Simulation summary

Experiment gives unstrained WS2 (P63/mmc) a highest zone-centre phonon of 438.3 cm⁻¹ (powder, 300 K, infrared reflectance). LDA gives WS2 in P63/mmc (+4.5% uniaxial strain along [1-100], other dimensions held) (remark: without LO-TO splitting) a top optical phonon of 431 cm⁻¹.
PBEsol gives orthorhombic Al$_4$P$_2$AsSb in #25 (under uniaxial strain of -1% in the [010] direction) (remark: without LO-TO splitting) a top optical phonon of 404 cm⁻¹.
Measurements on Sn (β-Sn, I41/amd) find a highest zone-centre phonon of 126.6 cm⁻¹ (Γ5 mode, zero-pressure value of fit to pressure data, Raman spectroscopy). PBE gives β-Sn in I41/amd (-2.4% uniaxial strain along [110]) (remark: without LO-TO splitting) a top optical phonon of 126 cm⁻¹.
SevenNet-l3i5 (machine-learned potential) gives In2Se in I4/mmm (remark: doubtful: it relaxed to a cell whose proportions differ from the given one's by over 8%; without LO-TO splitting) a top optical phonon of 66 cm⁻¹.
In experiments on unstrained CaF2 (fluorite, Fm-3m), the highest zone-centre phonon is 320 cm⁻¹ (Raman spectroscopy). PBEsol gives cubic CaF$_2$ (+2.25% shear deformation between [001] and [110]) (remark: without LO-TO splitting) a top optical phonon of 322 cm⁻¹.
PET-OMAD-S (machine-learned potential) gives rhombohedral ordered Hf$_{0.6}$Zr$_{0.4}$N in #166 (remark: without LO-TO splitting) a top optical phonon of 566 cm⁻¹.
When unstrained SnO2 (rutile (cassiterite), P42/mnm) is measured, the highest zone-centre phonon is 773 cm⁻¹ (Raman). PBEsol predicts that cassiterite (SnO$_2$) (+1.6% [001] uniaxial strain, lateral dimensions fixed) (remark: without LO-TO splitting) has a top optical phonon of 719 cm⁻¹.
As measured, unstrained GeO2 (rutile-type, P42/mnm) has a highest zone-centre phonon of 873 cm⁻¹ (300 K, micro-Raman spectroscopy). PET-MAD-S 1.6 (machine-learned potential) gives rutile GeO$_2$ (+4.5% shear deformation between [100] and [001]) (remark: without LO-TO splitting) a top optical phonon of 844 cm⁻¹.
MACE-MPA-0 (machine-learned potential) predicts that orthorhombic Ti$_2$SnSr$_3$O$_9$ in #65 (remark: without LO-TO splitting) has a top optical phonon of 774 cm⁻¹.
PET-OMat-S (machine-learned potential) gives Ir3Co2Al5 in C2/m (remark: without LO-TO splitting) a top optical phonon of 372 cm⁻¹.
r²SCAN gives monoclinic HfSe$_2$ in #14 ((100) biaxial strain, ε = -1%) (remark: without LO-TO splitting) a top optical phonon of 248 cm⁻¹.
MACE-MPA-0 (machine-learned potential) gives tetragonal Zr$_2$Sr$_3$S$_4$Te$_3$ in #107 (remark: without LO-TO splitting) a top optical phonon of 396 cm⁻¹.
PET-MAD-S 1.6 (machine-learned potential) predicts that Ga4In2N3Sb3 in Cm (remark: without LO-TO splitting) has a top optical phonon of 720 cm⁻¹.
PBEsol predicts that tetragonal SnCs$_2$GeI$_6$ in #83 (remark: without LO-TO splitting) has a top optical phonon of 125 cm⁻¹.
PW91 predicts that CrMoO6 in P4mm (remark: doubtful: it relaxed to a cell whose proportions differ from the given one's by over 8%; without LO-TO splitting) has a top optical phonon of 1037 cm⁻¹.
rev-vdW-DF2 predicts that hexagonal InBN$_2$ in #187 (remark: without LO-TO splitting) has a top optical phonon of 874 cm⁻¹.